DFT results

Task: estimate the DFT (PBEsol) result for a (001)-oriented film of nickel diarsenide (about 9 Å thick).
Answer: work function 4.87 eV

Q: What does PBE0@PBE give for tetragonal antimonyl bromide (P4/nmm)?
A: The theoretical band gap is 3.04 eV.

When AlSb (F-43m) is measured, the static permittivity is 11 (300 K).
Task: estimate the DFT (PBE) result for zinc-blende aluminium antimonide (remark: doubtful).
Answer: static dielectric constant 13.5

Q: What does DFT (PBEsol) give for tetragonal Ge4SnSiN8 (I-4) (remark: doubtful)?
A: The hole mass (harmonic mean over directions) is 1.443 m_e.

As measured, SnO2 (rutile, P42/mnm) has a band gap of 3.7 eV (0 K).
Q: What does mBJ give for trigonal tin(IV) oxide (P3221)?
A: The theoretical band gap is 3.34 eV.

Task: estimate the DFT-LDA result for the orthorhombic Mg2ZnO3 (010) surface (Immm) (8.5 Å film).
Answer: ionization energy 5.31 eV

Q: What does HSE06@PBE give for GeSi5N8 (I-4)?
A: The theoretical widest gap near the Fermi level is 5.174 eV and the theoretical gap between filled and empty levels is 5.174 eV.

In the lab, ZnIn2S4 (Fd-3m) shows a volume of 21.21 Å³/atom (diffraction).
Q: What does PBE+D3(BJ) give for cubic zinc thioindate (Fd-3m)?
A: The volume is 21.6 Å³/atom.

Q: What does vdW-DF2 give for substitutional Mn on the Ni site (Mn_{Ni}) in cubic nickel disilicide (Fm-3m) (1 in 8)?
A: The density of states within about 0.4 eV of the Fermi level is 0.229 states/eV per atom.

Experimentally, CoAl (Pm-3m) has a formation enthalpy of -26.4 kcal/mol (CsCl type).
Q: What does MACE-MPA-0 (machine-learned potential) give for B2 CoAl (Pm-3m)?
A: The formation energy is -0.61 eV/atom.

Q: What does DFT (PBE) give for NiCuAl (P3m1)?
A: The formation energy is -0.15 eV/atom.

Task: estimate the r2SCAN meta-GGA result for monoclinic HfTaSi4 (C2/m).
Answer: density of states within about 0.4 eV of the Fermi level 0.362 states/eV per atom